Calculated properties

vdW-DF-cx gives VNbAsP in Imm2, No. 44 a DOS near E$_F$ (about ±0.2 eV) of 0.329 states/eV per atom and a mean carrier speed at the Fermi energy of 2.541 10⁵ m/s.
DFT (PBE) gives Ba$_2$H$_6$CoO$_6$ in P2$_1$/c, No. 14 (+2.4% equibiaxial strain in (010)) a volume of 11.3 Å^3/atom. As measured, unstrained Ba2H6CoO6 (P21/c) has a volume of 10.73 Å³/atom (298 K, diffraction).
DFT (PBEsol) predicts that potassium lead tin oxide (K₂PbSnO₃) in #5 (+2% biaxial strain in the (001) plane, other dimensions held) has a mean distance to the closest neighbouring atom of 2.309 angstrom, a minimum first-shell distance around K of 2.822 angstrom and a longest K bond length in the first coordination shell of 3.024 angstrom.
DFT (r2SCAN) gives ordered FeSn$_{0.5}$Si$_{0.5}$ in P$\bar{6}$m2, No. 187 a DOS near E$_F$ (about ±0.4 eV) of 0.568 states/eV per atom, a spin polarization near E$_F$ of -18.24 % and a maximum site-projected spin moment of 2.056 Bohr magnetons.
DFT (PBEsol) gives Mn2As in P4/nmm a unit-cell parameter a of 3.547 angstrom, a lattice parameter c of 6.246 angstrom, a D$_{calc}$ of 7.811 g cm⁻³, a mean distance to the closest neighbouring atom of 2.405 angstrom, a minimum first-shell distance around Mn of 2.399 angstrom and a longest Mn bond length in the first coordination shell of 3.107 angstrom. Experimentally, it has a = 3.78, c = 6.25 Å (Cu2Sb type).
DFT (PBEsol) gives GeBiSbSe$_4$ in I$\bar{4}$m2, No. 119 a volume of 26.3 Å^3/atom.
DFT (PBE) gives TiSiC$_2$ in P3m1, No. 156 a lowest ω$_{opt}$(Γ) (< 0 if imaginary) of 95.02 cm-1, a relative permittivity ε$_r$ (electronic contribution, averaged over directions) of 12.59 and a direction-averaged n(0) of 3.548.
PBE+U gives Al$_6$FeBa$_2$O$_{12}$ in R$\bar{3}$, No. 148 a formation energy per atom of -2.91 eV atom⁻¹.
SevenNet-l3i5 (machine-learned potential) predicts that 1T-MnLi$_2$O$_2$ (uniaxial strain ε = +1% along [0001]) has a lowest ω$_{opt}$(Γ) (< 0 if imaginary) of 190.6 cm-1.
optB88-vdW predicts that Bi$_2$LaCaO$_6$ in Fm$\bar{3}$m, No. 225 (remark: doubtful) has a DOS near E$_F$ (about ±0.2 eV) of 0.561 states/eV per atom.
optB88-vdW gives GaPt$_2$La$_2$As in Imm2, No. 44 a DOS near E$_F$ (about ±0.2 eV) of 0.470 states/eV per atom.
DFT (PBE) predicts that SnGeTiSiO$_8$ in Imm2, No. 44 has a conduction-band effective mass of 1.35 m_0.
DFT (PBEsol) predicts that VHfO$_4$ in Pc, No. 7 has a formation energy per atom of -2.94 eV atom⁻¹.
DFT (LDA) predicts that ordered ZrNiGe$_{1.5}$Si$_{0.5}$ in Pm, No. 6 has a DOS near E$_F$ (about ±0.2 eV) of 0.312 states/eV per atom.
HSE06@PBE predicts that CaLiP in P$\bar{6}$2m, No. 189 (biaxially strained by +2% in the (0001) plane, cell otherwise fixed) has a calculated E$_g$ (direct) of 2.371 eV.
DFT (PBEsol) gives a 2D form of MoSeTe a unit-cell parameter a of 3.376 angstrom, a lattice parameter b of 5.825 angstrom, a mean distance to the closest neighbouring atom of 2.577 angstrom and a vertical distance between the top and bottom atoms of 3.750 angstrom.
DFT (PBEsol) gives PtCo$_6$Mn in P4/mmm, No. 123 (biaxially strained by +1.5% in the (100) plane, cell otherwise fixed) (remark: doubtful) a maximum site-projected spin moment of 2.115 Bohr magnetons.
GW (G0W0 from LDA) gives t-hafnium dioxide (-1.5% equibiaxial strain in (110)) a calculated E$_g$ (direct) of 6.461 eV. Measurements on unstrained HfO2 (monoclinic, P21/c) find a smallest direct gap of 5.61 eV (powder, 300 K, diffuse reflectance).
DFT (PBEsol) gives ordered Hf$_{0.25}$Zr$_{0.25}$Ti$_{0.5}$O$_2$ in I$\bar{4}$m2, No. 119 a volume of 12.1 Å^3/atom.
PBE+D3(BJ) gives ordered H$_2$Mg$_{0.5}$Zn$_{0.5}$O$_2$ in C2/m, No. 12 (uniaxial strain ε = +1.5% along [010]) a unit-cell parameter a of 10.66 angstrom, a lattice parameter b of 3.233 angstrom, a lattice parameter c of 5.489 angstrom, a D$_{calc}$ of 3.225 g cm⁻³, a mean distance to the closest neighbouring atom of 1.198 angstrom and a minimum first-shell distance around Zn of 2.134 angstrom.
PBE+D3(BJ) gives HgPb$_2$I$_6$ in P3m1, No. 156 a formation energy per atom of -0.80 eV atom⁻¹.
DFT (r2SCAN) predicts that ordered GaTe$_{0.25}$Se$_{0.25}$S$_{0.5}$ in Fmm2, No. 42 (uniaxial strain ε = -0.5% along [001]) has a calculated E$_{gap}$ of 0.24 eV.
DFT (r2SCAN) gives PbBiBa$_2$O$_6$ in C2/m, No. 12 a calculated E$_{gap}$ of 0.00 eV.
DFT (PBEsol) predicts that Al$_2$GaN$_3$ in P3m1, No. 156 (shear strain of +1.5% between the [11$\bar{2}$0] and [1$\bar{1}$00] directions) (remark: doubtful) has a hole conductivity effective mass (directional harmonic mean) of 0.630 m_0.